- La3SnN2 (I4/mmm): r²SCAN mean atomic volume 25 Å³/atom
- V2Ta3W2C7 (R3m): GGA-PBEsol mean atomic volume 10 Å³/atom
- AgCd2AlSe4 (P1), P1 site ordering, fraction of unlike pairs = 58%: PET-OMat-S (machine-learned potential) mean atomic volume 28 Å³/atom
- C10H6B2F4N4 (C2/m), pressurized to 4 GPa: rVV10 mean atomic volume 9 Å³/atom [experimental value: C10H6B2F4N4 (C2/m) at ambient pressure: volume 10.73 Å³/atom (150 K, diffraction)]
- Pb2NiWO6 (lead nickel tungstate) (C2/m): r²SCAN mean atomic volume 13 Å³/atom
- AgAu3Al4O8 (R-3m): SevenNet-0 (machine-learned potential) mean atomic volume 12 Å³/atom
- LuScCu2O2Se2 (P4mm), uniaxial strain ∥ [110]: -4.5%: r²SCAN mean atomic volume 15 Å³/atom
- Ba2Cu2Cr2TeS5 (Pm): HSEsol mean atomic volume 21 Å³/atom